First-principles data

With GGA-PBE, we obtain for tetragonal CaZrPt6B (space group P4mm) a mean density of states in a window of roughly ±0.2 eV centred on E_F of 0.276 states/eV per atom.
With rev-vdW-DF2, we obtain for hexagonal BAs (space group P63/mmc) (under 3 GPa) a mean atomic volume of 16.7 Å³ per atom. In the lab, BAs (F-43m) at ambient pressure shows a volume of 13.63 Å³/atom (diffraction).
With GGA-PBE, we obtain for monoclinic ordered Zr0.5Ti0.5O2 (space group P21/m) (under 5 GPa) a longest O bond length in the first coordination shell of 2.134 Å and a volume strain ε_V of -3.456 %.
Calculations on tetragonal Ba2ZrSnSe6 (space group P4/mmm) with RPBE (remark: doubtful: it includes the strain energy of another functional's geometry) yield a heat of formation of -1.12 eV per atom.